DFT (PBEsol) gives As2 Pd1 U1 [P4/nmm] an electron-phonon coupling strength in the minority spin channel of 0.18 and a transport e-ph coupling strength of minority-spin electrons of 0.29.

r2SCAN meta-GGA predicts that Cu3 Si1 [I4/mmm] has a λ of 0.26, a proportion of the total e-ph coupling strength λ carried by the three lowest-lying branches of 32 %, a T$_c$ of 0.00 K, a superconducting critical temperature T$_c$ (anisotropic calculation) of 0.00 K, a renormalized Sommerfeld coefficient γ$_0$(1 + λ$_{ep}$) of 3.2 mJ/(K² mol of formula units) and a spin-summed Fermi-level DOS of 0.27 per eV per atom.

r2SCAN meta-GGA gives Ag2 In1 Sc1 [Fm-3m] a λ of 0.34, a proportion of the total e-ph coupling strength λ carried by the three lowest-lying branches of 51 %, a T$_c$ of 0.00 K, a superconducting critical temperature T$_c$ (anisotropic calculation) of 0.00 K, a renormalized Sommerfeld coefficient γ$_0$(1 + λ$_{ep}$) of 5.1 mJ/(K² mol of formula units) and a spin-summed Fermi-level DOS of 0.41 per eV per atom.

PBEsol+SOC predicts that CaSn [Cmcm] has a λ of 0.40, a proportion of the total e-ph coupling strength λ carried by the three lowest-lying branches of 40 %, a T$_c$ of 0.21 K, a superconducting critical temperature T$_c$ (anisotropic calculation) of 0.23 K, a T$_c$^McMillan of 0.25 K and an Allen-Dynes superconducting critical temperature of 0.25 K.

DFT (PBEsol) gives FeCo5Ga4 [P4/mmm] an electron-phonon coupling strength in the minority spin channel of 0.11 and a transport e-ph coupling strength of minority-spin electrons of 0.089.

r2SCAN meta-GGA gives Zr$_2$InC MAX phase a λ of 0.18, a proportion of the total e-ph coupling strength λ carried by the three lowest-lying branches of 17 %, a T$_c$ of 0.00 K, a superconducting critical temperature T$_c$ (anisotropic calculation) of 0.00 K, a renormalized Sommerfeld coefficient γ$_0$(1 + λ$_{ep}$) of 2.9 mJ/(K² mol of formula units) and a spin-summed Fermi-level DOS of 0.26 per eV per atom.

r2SCAN meta-GGA gives Pd7 Se4 [P2$_1$2$_1$2] a λ of 0.40, a proportion of the total e-ph coupling strength λ carried by the three lowest-lying branches of 12 %, a T$_c$ of 0.20 K, a superconducting critical temperature T$_c$ (anisotropic calculation) of 0.21 K, a T$_c$^McMillan of 0.24 K and an Allen-Dynes superconducting critical temperature of 0.24 K.

PBEsol+SOC gives Hf6PtAl2 [P-62m] a λ of 0.98, a proportion of the total e-ph coupling strength λ carried by the three lowest-lying branches of 56 %, a T$_c$ of 4.6 K, a superconducting critical temperature T$_c$ (anisotropic calculation) of 5.6 K, a T$_c$^McMillan of 4.9 K and an Allen-Dynes superconducting critical temperature of 5.2 K.

r2SCAN meta-GGA predicts that cubic Laves phase CaPt$_2$ has a λ of 0.50, a proportion of the total e-ph coupling strength λ carried by the three lowest-lying branches of 23 %, a T$_c$ of 0.82 K, a superconducting critical temperature T$_c$ (anisotropic calculation) of 0.92 K, a T$_c$^McMillan of 0.90 K and an Allen-Dynes superconducting critical temperature of 0.92 K.

DFT (PBEsol) predicts that B12 Np1 [Fm-3m] has an electron-phonon coupling strength in the minority spin channel of 0.24 and a transport e-ph coupling strength of minority-spin electrons of 0.25.

PBEsol+SOC predicts that Ir5 Sn7 [I4mm] has a λ of 0.52, a proportion of the total e-ph coupling strength λ carried by the three lowest-lying branches of 24 %, a T$_c$ of 1.0 K, a superconducting critical temperature T$_c$ (anisotropic calculation) of 1.3 K, a T$_c$^McMillan of 1.2 K and an Allen-Dynes superconducting critical temperature of 1.2 K.

PBEsol+SOC predicts that Cu2 Sb1 [P4/nmm] has a λ of 0.32, a proportion of the total e-ph coupling strength λ carried by the three lowest-lying branches of 30 %, a T$_c$ of 0.00 K, a superconducting critical temperature T$_c$ (anisotropic calculation) of 0.00 K, a renormalized Sommerfeld coefficient γ$_0$(1 + λ$_{ep}$) of 2.7 mJ/(K² mol of formula units) and a spin-summed Fermi-level DOS of 0.29 per eV per atom. In the lab, it shows a superconducting temperature of 0.085 K (roughly).